HfSi7C8 (P3m1) was studied in GFN1-xTB (tight binding), where its V/N equals 12 A^3/atom. Within DFT-PBE, W$_{2}$Co$_{2}$CuAl$_{3}$ (Pmmm) (at 12 GPa) is found to have a maximum distance from W to its first-shell neighbors of 2.689 Å and a ΔV/V of -5.538 %. cubic GeSe was studied in r2SCAN+rVV10, where its calculated band-gap energy equals 0.0 eV. Measurements on GeSe (orthorhombic, Pnma) find a band gap of 1.1 eV (indirect). Within revPBE, HgZnSTe (P3m1) (-0.75% biaxial strain parallel to (0001)) is found to have a calculated band-gap energy of 0.0 eV. Within DFT-PBEsol, GaAlNAs (Pmm2) (uniaxial [001] strain of -3%) is found to have an electronic density of states near the Fermi level (within about 0.2 eV) of 0.122 states/eV per atom, an energy difference ΔE with respect to the unstrained lattice of 2.989 meV/atom and a σ (uniaxial, tension positive) of -2.009 GPa. SiGe (Imm2) (-1% biaxial strain parallel to (001)) was studied in SevenNet-0 (machine-learned potential) (remark: without LO-TO splitting), where its ω$_{max}$(Γ) equals 392 cm⁻¹. When Si0.5Ge0.5 (diamond-type random alloy, Fd-3m) is measured, the highest zone-centre phonon is 490 cm⁻¹ (film, 300 K, Raman scattering). CrMn3O8 (C2/m) (-1.6% uniaxial strain along [001]) was studied in MACE-MPA-0 (machine-learned potential), where its V/N equals 10 A^3/atom. chalcopyrite CuGaSe$_{2}$ (at 6 GPa) was studied in SevenNet-0 (machine-learned potential), where its lowest zone-center optical phonon frequency (negative if imaginary) equals 32.63 cm⁻¹. Within HSE06@PBE, SiGe$_{3}$C$_{4}$ (P-43m) (+3% biaxial strain parallel to (111)) is found to have a calculated band-gap energy of 2.3 eV. Within optB88-vdW, WS3 (Pm-3m) (remark: without LO-TO splitting) is found to have an ω$_{max}$(Γ) of 354 cm⁻¹. Within DFT-PBEsol, Mg$_{3}$Bi (Pm-3m) is found to have an electronic density of states near the Fermi level (within about 0.2 eV) of 0.378 states/eV per atom, a C$_{11}$ of 54.57 GPa and a C$_{12}$ of 37.30 GPa. rutile HfO2 (P42/mnm) (+3% biaxial strain in the (001) plane, other dimensions held) was studied in DFT-PBE, where its lowest zone-center optical phonon frequency (negative if imaginary) equals 90.01 cm⁻¹. Within DFT-PBEsol, zinc-blende CdS is found to have a calculated lowest direct band-gap energy E$_{dir}$ of 1.008 eV. In the lab, it shows a band gap of 2.53 eV (zincblende, 300 K, direct). GeSi$_{3}$O$_{8}$ (P321) was studied in DFT-PBEsol, where its energy relative to the P3 ordering equals -4.312 meV/atom. rutile TiO$_{2}$ was studied in PBE0, where its calculated band-gap energy equals 4.1 eV. As measured, it has a band gap of 3.05 eV (rutile, crystalline). Ni2SnBi (P-6m2) (at 16 GPa) was studied in DFT-r2SCAN, where its calculated band-gap energy equals 0.0 eV. tetragonal Ca2CuSbO4 (P4/mmm, tetragonal) was studied in DFT (LDA), where its electronic density of states near the Fermi level (within about 0.2 eV) equals 0.214 states/eV per atom. Within DFT-r2SCAN, Mg$_{3}$P (Pm-3m) is found to have a formation energy of -0.1 eV/atom. Within DFT (LDA), Mg$_{4}$HgO$_{5}$ (Immm) is found to have a formation energy of -2.4 eV/atom. Within DFT-PBEsol, BaCa$_{2}$F$_{6}$ (P-3m1) (P3m1-type order, 17% pairs of dissimilar atoms) is found to have a ρ$_{calc}$ of 3.984 g/cm^3, a mean NN distance of 2.364 Å, a length of lattice vector a of 4.036 Å and a c lattice constant of 19.58 Å. SnSi$_{5}$C$_{6}$ (R3) (uniaxial [1-100] strain of -1.5%) was studied in GFN1-xTB (tight binding), where its energy difference ΔE with respect to the unstrained lattice equals 2.654 meV/atom and its σ (uniaxial, tension positive) equals -4.926 GPa. orthorhombic MoB was studied in rSCAN, where its V/N equals 10 A^3/atom. As measured, MoB (I41/amd) has a volume of 10.23 Å³/atom (diffraction). cubic GaN was studied in vdW-DF-cx, where its K$_{0}$ equals 186 GPa. In the lab, GaN (wurtzite, P63mc) shows a bulk modulus of 210 GPa (300 K, adiabatic, from the measured elastic constants). Within revPBE, WC-type NbN (P-6m2) is found to have an electronic density of states near the Fermi level (within about 0.2 eV) of 0.114 states/eV per atom. PdCuSn$_{8}$ (C222) was studied in TPSS, where its electronic density of states near the Fermi level (within about 0.2 eV) equals 0.396 states/eV per atom. Within rVV10, In$_{2}$ClI (Amm2) (+1.2% biaxial strain parallel to (001)) is found to have a hole effective mass (harmonic mean over directions) of 0.350 m_e, an energy difference ΔE with respect to the unstrained lattice of 1.082 meV/atom and a mean in-plane normal stress in the tension-positive convention of 0.426 GPa. MgZnO$_{2}$ (P3m1) (uniaxial [0001] strain of +1.2%) was studied in DFT-PBE, where its calculated lowest direct band-gap energy E$_{dir}$ equals 1.692 eV. In the lab, MgZnO2 (alloy, P63mc) shows a band gap of 4.5 eV (film). LuAg$_{2}$GaO$_{4}$ (C2/m) was studied in SevenNet-0 (machine-learned potential), where its V/N equals 14 A^3/atom. Within r2SCAN+rVV10, Mo2Se3Te (P3m1) (+1.6% biaxial strain in the (0001) plane, other dimensions held) is found to have a CBM effective mass of 0.68 m_e. 2H-SnS2 (P-3m1) (+1.6% biaxial strain in the (0001) plane, other dimensions held) was studied in PBE+D3(BJ), where its mean NN distance equals 2.600 Å, its distance from sulfur to the closest atom in its first coordination shell equals 2.600 Å and its maximum distance from S to its first-shell neighbors equals 2.600 Å. α-Sn (Fd-3m) was studied in DFT-PBE, where its ν$_{VRH}$ equals 0.262, its calculated Vickers hardness (empirical relation) equals 3.060 GPa, its longitudinal sound velocity v$_{l}$ (polycrystalline) equals 3.424 km/s, its isotropic aggregate V$_{S}$ equals 1.946 km/s and its elastic Debye temperature θ$_{D}$ equals 193.6 K. When it is measured, the Debye temperature is 210 K (gray). When Sn (I41/amd) is measured, the Poisson's ratio is 0.33 (293 K, annealed), the Vickers hardness is 5 kgf/mm² (typical value) and the transverse speed of sound is 1.67 km/s (298 K). When Sn (phase not stated) is measured, the longitudinal speed of sound is 3.32 km/s (plate (bulk) velocity). Fe2PtPd3Ni2 (Pmm2) (+1.6% biaxial strain in the (001) plane) was studied in PW91, where its net spin moment equals 1.1 μB/atom.